First-principles data

ordered Sn0.25Ge0.75O2 (space group Cmmm), -4.5% uniaxial strain along [001] / WC / hole mass (harmonic mean over directions): 1.421 m_e
Pb2Zn2Se2TeS (space group P3m1) / DFT-PBEsol / hole mass (harmonic mean over directions): 0.503 m_e
Sr2HfSnO6 (space group Fm-3m) / DFT-PBE (remark: doubtful) / hole mass (harmonic mean over directions): 1.234 m_e
SrTiO3 (space group P4mm), +0.8% biaxial strain in the (001) plane / DFT-PBE (remark: doubtful) / hole mass (harmonic mean over directions): 1.214 m_e
CdAl2Te4 (space group I-4), at 4 GPa / PBE+D3(BJ) / hole mass (harmonic mean over directions): 0.257 m_e
sillimanite (Al2SiO5), -1% uniaxial strain along [001] / DFT-PBEsol / hole mass (harmonic mean over directions): 2.422 m_e / energy relative to the unstrained cell: 0.793 meV/atom / uniaxial stress, positive in tension: -2.214 GPa
GaSe, sheet / PBEsol+D3 / hole mass (harmonic mean over directions): 3.082 m_e / mean in-plane Young's modulus of the sheet: 72.28 N/m
Hf2TiO6 (space group P-3m1) / DFT (LDA) / hole mass (harmonic mean over directions): 0.704 m_e
CaCN2 (space group R-3m), +3% shear strain between [0001] and [1-100] / DFT (LDA) / hole mass (harmonic mean over directions): 0.750 m_e / energy relative to the unstrained cell: -0.011 meV/atom / shear stress: 0.005 GPa
CdMg2ZnS3Se (space group Cm), +2.4% biaxial strain in the (001) plane, other dimensions held / DFT-r2SCAN / hole mass (harmonic mean over directions): 0.550 m_e / energy relative to the unstrained cell: 9.989 meV/atom / mean in-plane stress, positive in tension: 2.877 GPa
Cs2KInI6 (space group Fm-3m), +1.2% biaxial strain in the (001) plane / DFT-r2SCAN (remark: doubtful) / hole mass (harmonic mean over directions): 1.258 m_e
AlBN2 (space group P-4m2), +2% biaxial strain in the (100) plane, other dimensions held / PBEsol+D3 (remark: doubtful) / hole mass (harmonic mean over directions): 0.725 m_e
hexagonal GaP / DFT (LDA) / hole mass (harmonic mean over directions): 0.249 m_e / shear modulus (Hill average): 52.23 GPa / Young's modulus (Hill average): 131.8 GPa / elastic constant C11: 168.7 GPa / elastic constant C12: 61.36 GPa; vs experimental value: GaP (F-43m): hole mass = 0.67 m_e (300 K), shear modulus = 55.3 GPa (isotropic average of measured elastic constants), Young's modulus = 139 GPa (polycrystal, 298 K)
WGePbO6 (space group P2), on the lattice of ZrGePbO6 / DFT-PBEsol (remark: doubtful) / hole mass (harmonic mean over directions): 1.887 m_e
Al6PAs5 (space group Pm), -4.5% biaxial strain in the (001) plane, other dimensions held / DFT-PBE / hole mass (harmonic mean over directions): 0.284 m_e
Ba2BiTaO6 (space group C2/m) / DFT-PBE (remark: doubtful) / hole mass (harmonic mean over directions): 0.435 m_e
AlB5N6 (space group R32) / revPBE+D3(BJ) / hole mass (harmonic mean over directions): 1.002 m_e
Se (space group P3121) / DFT-PBE (remark: doubtful: it relaxed to a cell whose proportions differ from the given one's by over 8%) / hole mass (harmonic mean over directions): 0.461 m_e / shear modulus (Hill average): 6.53 GPa / Young's modulus (Hill average): 15.96 GPa / elastic constant C11: 7.76 GPa / elastic constant C12: 2.54 GPa; vs experimental value: hole mass = 1.4 m_e (trigonal, density-of-states), shear modulus = 9.2 GPa (trigonal, isotropic value for single-crystal data), Young's modulus = 23.4 GPa (hexagonal, isotropic average from single-crystal elastic constants, ultrasonics), C11 = 19.8 GPa (single crystal), C12 = 7.1 GPa (hexagonal, single crystal, 300 K)
PbBi2ZrO6 (space group R32), at 6 GPa / DFT-PBE / hole mass (harmonic mean over directions): 0.680 m_e
AgH2AlCO5 (space group Imma) / PBE+D3(BJ) (remark: doubtful) / hole mass (harmonic mean over directions): 2.051 m_e
rock-salt LiCl (space group Fm-3m), -1% biaxial strain in the (001) plane / DFT-PBE (remark: doubtful) / hole mass (harmonic mean over directions): 1.161 m_e
PbSi5N8 (space group Pm) / DFT-PBE (remark: doubtful) / hole mass (harmonic mean over directions): 1.984 m_e
SnSi2Ge3 (space group Cc) / DFT-PBE / hole mass (harmonic mean over directions): 0.076 m_e / energy relative to the Imm2 order: -2.841 meV/atom
ordered In0.2Ga0.8P (space group R3m), at 1.5 GPa / SCAN / hole mass (harmonic mean over directions): 0.284 m_e